Calculated properties

La-Ir-Cu compound La2Ir2Cu in Immm / r²SCAN / resistivity at 300 K 42.0 μΩ cm
L12 LaTl3 in Pm-3m / r²SCAN / resistivity at 300 K 22.0 μΩ cm
CrSi2-type Sn2Hf / PBEsol+SOC / resistivity at 300 K 20.0 μΩ cm
Ca6Mg2O in Fm-3m / r²SCAN / resistivity at 300 K 35.0 μΩ cm
CoPt2 in I4/mmm / PBEsol / resistivity at 300 K 4.1 μΩ cm
EuRhSi3 in I4mm / PBEsol / resistivity at 300 K 25.0 μΩ cm
ScPtIn in P-62m / r²SCAN / resistivity at 300 K 51.0 μΩ cm
Y3Ni2Ga7 in Cmmm / r²SCAN / resistivity at 300 K 32.0 μΩ cm
CuZrGeAs in P4/nmm / r²SCAN / resistivity at 300 K 18.0 μΩ cm
calcium zinc silicide CaZnSi in P63/mmc / r²SCAN / resistivity at 300 K 80.0 μΩ cm
ordered Hf0.5Ti0.5N in R-3m / PBEsol+SOC / resistivity at 300 K 17.0 μΩ cm
BiPtSe in P213 / r²SCAN / resistivity at 300 K 46.0 μΩ cm
hafnium carbide Hf2C in Fd-3m / r²SCAN / resistivity at 300 K 30.0 μΩ cm
AuGa2 in Fm-3m / PBEsol+SOC / resistivity at 300 K 11.0 μΩ cm [experiment: resistivity = 12.9 μΩ cm (293 K, quoted from Jan and Pearson)]
tricopper silicide (Cu3Si) in I4/mmm / r²SCAN / resistivity at 300 K 5.8 μΩ cm [experiment: Cu3Si (phase not stated): resistivity = 53 μΩ cm (film, 293 K)]
Ti-W compound TiW7 in Im-3m / r²SCAN / resistivity at 300 K 5.6 μΩ cm
Ba3BiO in Pm-3m / r²SCAN / resistivity at 300 K 42.0 μΩ cm
Zr2NiAs2 in P63/mmc / r²SCAN / resistivity at 300 K 41.0 μΩ cm
titanium nitride Ti3N in R-3c / r²SCAN / resistivity at 300 K 81.0 μΩ cm
ScHfB4 in P6/mmm / r²SCAN / resistivity at 300 K 7.4 μΩ cm
Al3PdRhNiZr3 in P-6 / r²SCAN / resistivity at 300 K 44.0 μΩ cm
Zr7P4 in C2/m / PBEsol / resistivity at 300 K 110.0 μΩ cm
β-niobium hemicarbide / r²SCAN / resistivity at 300 K 37.0 μΩ cm [experiment: Nb2C (hcp, P63/mmc): resistivity = 65 μΩ cm (298 K)]
iron boride Fe5B2 in Cmmm / PBEsol / resistivity at 300 K 17.0 μΩ cm